formula & space group & case & functional & result & expt. \\
\hline
CuCaSi & P63/mmc & - & r2SCAN & modulus of the electron spin polarization P(EF) 46 %; ferromagnetic stabilization energy relative to the lowest competing magnetic order 3 meV per magnetic atom & - \\
Pb3Li8 & R-3m & - & PBE & net spin moment 0.0 μB per atom & - \\
Rh4BeZnAl2 & I4/mmm & - & r2SCAN & bulk elastic modulus 213 GPa & - \\
CoFeSi & Pnma & - & PBEsol & theoretical density 7.66 g/cm³ & - \\
KTiF3 & R-3m & - & r2SCAN+U & ΔEf -3.2 eV atom⁻¹ & - \\
wurtz-stannite FeCu2SiS4 & - & - & r2SCAN & maximum local magnetic moment 3.21 μB; magnetization 0.00 T; ferromagnetic stabilization energy relative to the lowest competing magnetic order -7 meV per magnetic atom & ordered moment 2.9 μB (for Fe, 2 K, neutron powder diffraction) \\
InKP & C2/m & - & r2SCAN+rVV10 & net spin moment 0.0 μB per atom & - \\
CuKRb2Cl6 & P21/c & - & r2SCAN+rVV10 & net spin moment 0.0 μB per atom & - \\
Lu3B2C3 & Cmcm & - & r2SCAN & theoretical density 9.51 g/cm³; energy relative to competing phases 6 meV per atom; atomisation energy per atom 6.67 eV atom⁻¹; DOS at EF 0.21 per eV per atom & - \\
Cs2MgH4 & I4/mmm & - & r2SCANh & net spin moment 0.0 μB per atom & - \\
TiCrGe & P-62m & no spin & PBE & bulk elastic modulus 166 GPa & - \\
IrFe2Si & F-43m & transition: Curie & r2SCAN linear response, Monte Carlo & linear-response Curie temperature TC 1139 K & - \\
BiCaLi & P-62m & - & r2SCAN+rVV10 & ΔEf -1.0 eV atom⁻¹ & - \\
Zr2Sc2O7 & Cm & - & r2SCAN & bulk elastic modulus 199 GPa & - \\
LuMg2AlTe5 & P-3m1 & - & r2SCAN+rVV10 & average volume per atom 30 Å3/atom & - \\
CsCl-type CoTi & - & - & PBE & maximum local magnetic moment 0.98 μB; magnetization 0.38 T; modulus of the electron spin polarization P(EF) 58 %; ferromagnetic stabilization energy relative to the lowest competing magnetic order 31 meV per magnetic atom & - \\